Simulation summary

crystal, space group, theory, result, measured
MnAl₂, "I4/mmm, no. 139", DFT-r2SCAN, maximum atomic magnetic moment μ_max 3.00 Bohr magnetons; saturation magnetisation μ_0M_s 0.79 T; absolute value of the spin polarization at EF 16 %; energy of the lowest non-ferromagnetic order relative to the ferromagnetic state 84 meV per magnetic atom, -
Ca3Y2Sc3Al4, P4/mmm, DFT-r2SCAN, maximum atomic magnetic moment μ_max 0.06 Bohr magnetons; saturation magnetisation μ_0M_s 0.03 T; absolute value of the spin polarization at EF 4 %; energy of the lowest non-ferromagnetic order relative to the ferromagnetic state 6.9 meV per magnetic atom, -
MnCuSb, F-43m, DFT-r2SCAN, maximum atomic magnetic moment μ_max 4.19 Bohr magnetons; saturation magnetisation μ_0M_s 0.00 T; absolute value of the spin polarization at EF 0.0 %; energy of the lowest non-ferromagnetic order relative to the ferromagnetic state -46 meV per magnetic atom, "ordered moment = 3.4 μB (for Mn, 10 K, time-of-flight neutron powder diffraction refinement)"
La₂NiCoO₆, "R3̄, no. 148", r2SCAN+U, maximum atomic magnetic moment μ_max 1.54 Bohr magnetons; saturation magnetisation μ_0M_s 0.31 T; energy of the lowest non-ferromagnetic order relative to the ferromagnetic state 50 meV per magnetic atom, -